Simulation summary

- CaMgS2 in R-3m: r²SCAN+rVV10 volume 20.0 Å³/atom
- β-K₂CrO₄, spin polarization neglected: DFT (r2SCAN) density 2.79 g/cm³, cohesive energy 4.51 eV/atom [experimental value: K2CrO4 (tarapacaite, Pnma): density = 2.73 g/cm³]
- Ba4Mg(CN2)4F2 in P21/c: an estimate of Ce³⁺'s light (PBEsol ΔSCF and a learned potential's force constants) estimated Stokes shift of Ce³⁺ 0.42 eV, estimated width of each of Ce³⁺'s two emission bands at 300 K 262 meV
- Ba₄Ni₂Zn in #164: DFT (PBEsol) magnetic moment 0.00 μB/atom